As measured, Bi2OS2 (P4/nmm) has a band gap of 0.99 eV (tetragonal layered, CeOBiS2 type, powder, diffuse reflectance). tetragonal Bi₂OS₂ (space group P4/nmm) was studied in HSE06+D3, where its calculated VBM–CBM gap equals 1.23 eV.
rhombohedral WAl₅ (space group R32) (+3.6% strain applied along the [11̄00] axis) was studied in PET-MAD-S 1.6 (machine-learned potential), where its volume per atom equals 15.4 Å3/atom.
Within GGA-PBEsol, monoclinic SrSnS₂ (space group P2₁/m) is found to have a lowest Γ-point phonon frequency excluding acoustic modes (imaginary reported as negative) of 41.46 cm-1.
When unstrained SiO2 (P3221) is measured, the highest zone-centre phonon is 1157 cm⁻¹ (1.5 K, infrared reflectivity fit). α-quartz SiO₂ (space group P3₂21) (+1.5% strain applied along the [0001] axis) was studied in GGA-PBEsol (remark: without LO-TO splitting), where its top zone-centre optical mode equals 1138 cm-1.
orthorhombic ordered CaMg₀.₅Zn₀.₅Ga₂Al (space group C222) was studied in PET-MAD-S 1.6 (machine-learned potential), where its volume per atom equals 20.0 Å3/atom.
Within GGA-PBEsol, orthorhombic NbVO₅ (space group Ama2) (+3.6% (001) biaxial strain) is found to have a calculated E_g^dir of 1.979 eV.
Na2HfTeO6 (space group R-3) was studied in HISS+SOC, where its volume per atom equals 11.7 Å3/atom.
Within vdW-DF-cx, rhombohedral VNb₂C₂ (space group R3̄m) is found to have an electronic DOS in a window of about ±0.2 eV centered on the Fermi energy of 0.444 states/eV per atom.
Within r²SCAN, trigonal Rh₂In₂Sn (space group P3̄m1) (-1.5% (0001) biaxial strain) is found to have a lattice parameter a of 4.392 angstrom, a c-axis length of 5.625 angstrom, a ρ_calc of 9.791 g/cc, an average nearest-neighbor distance ⟨d_NN⟩ of 2.709 angstrom, a minimum first-shell distance around Rh of 2.665 angstrom and a longest Rh–neighbour distance in the first coordination sphere of 3.020 angstrom.
Within r²SCAN, NaIrTe2 (space group P63/mmc) (+1.5% biaxial strain in the (0001) plane, other dimensions held) (remark: without LO-TO splitting) is found to have a top zone-centre optical mode of 171 cm-1.
tetragonal Sc₂RuCo (space group P4/mmm) was studied in r2SCAN+SOC, where its electronic DOS in a window of about ±0.2 eV centered on the Fermi energy equals 0.478 states/eV per atom and its mean Fermi velocity ⟨v_F⟩ equals 5.031 10⁵ m/s.
tetragonal Ba₄Mg₄Cu₃Ag (space group I4mm) was studied in r2SCAN+SOC (remark: doubtful: it includes the strain energy of another functional's geometry), where its mixing energy relative to BaMgCu and BaMgAg in the P4/nmm structure equals 3.714 meV per atom.